| formula | symmetry | system | experiment | theory | remark | result |
|---|---|---|---|---|---|---|
| CdHf2N3 | Pnma | (203) surface | - | DFT-r2SCAN | - | surface energy 0.98 J/m2 |
| YCuOSe | P4/nmm | - | - | HSEsol | - | formation energy -2.23 eV/atom |
| Sc17Ru9Hg9 | P4mm | - | - | MS2 | - | volume 18.9 Å³/atom |
| trigonal SrZn2P2 | P-3m1 | - | band gap 1.7 eV (powder, diffuse reflectance) | G0W0 from r2SCAN | - | calculated band gap by G0W0 1.66 eV |
| orthorhombic Nd2Co3Al9 | Cmcm | - | - | DFT-r2SCAN | - | volume 16.1 Å³/atom |
| tetragonal Ta54N | P4/mmm | no spin | - | DFT-r2SCAN | - | calculated band gap 0.00 eV |
| rhombohedral BaCu4P2 | R-3m | - | - | DFT-r2SCAN | - | shear modulus 26 GPa; Young's modulus 73 GPa |
| monoclinic Tb3GaS2(131) surface | C2/m | - | - | DFT-r2SCAN | - | work function 3.36 eV |
| MgAg7 | Fm-3m | - | - | DFT-r2SCAN | - | magnetic moment 0.00 μB/atom |
| TbAlSi2O7 | P21/c | - | - | DFT-HSE06 | 4f levels left out | calculated least direct gap 7.29 eV |
| Pt7Sn8ReS8 | P1 | - | - | DFT-r2SCAN | - | formation energy -0.54 eV/atom |
| orthorhombic Y2AlTe(010) surface | Cmcm | - | - | DFT-r2SCAN | - | surface energy 0.30 J/m2 |
| hexagonal MoN | P63/mmc | - | MoN (P63mc): shear modulus 190 GPa (ultrasonic sound velocities) | DFT-PBEsol | - | shear modulus 232 GPa; Young's modulus 579 GPa |
| triclinic Zr15TcO32 | P1 | - | - | DFT-r2SCAN | the magnetic order is undecided | magnetic moment 0.06 μB/atom |
| Zr15GeO32 | P1 | - | - | DFT-PBEsol | - | shear modulus 103 GPa; Young's modulus 266 GPa |
| cubic Laves phase YIr2(100) surface | - | - | - | DFT-PBEsol | - | work function 4.05 eV |